DFT-HSE06 run on Ti5CoZn4 (P4/mmm, no. 123) finished: V/N = 14.8 A^3/atom
rVV10 run on COS (R3m, no. 160) finished: harmonic mean of the directional hole effective masses = 3.418 mₑ, Hill-averaged shear modulus GH = 4.39 GPa, E_Hill = 11.29 GPa, C11 = 12.96 GPa, C12 = 6.34 GPa
DFT-PBEsol run on Pt4NiHg (P4/mmm, no. 123) finished: magnetization M = 0.24 μB per atom
MVS run on CF2O3S2 (P3_121, no. 152) finished: calculated Eg = 3.11 eV
MEAM (force field) run on Fe4Co3 (I4/mmm, no. 139) finished: bulk modulus B0 = 209 GPa
r2SCANh run on Sc2GeTe (I-42d) finished: calculated minimum direct energy gap = 1.156 eV
HSE06+D3(BJ) run on TiVS4 (P-3m1, no. 164), on the lattice of HfVS4 finished: magnetization M = 0.17 μB per atom
DFT-HSE06 run on InN (F-43m), at 15 GPa finished: V/N = 14.2 A^3/atom; vs experiment: InN (P63mc) at ambient pressure: volume 15.39 Å³/atom (diffraction)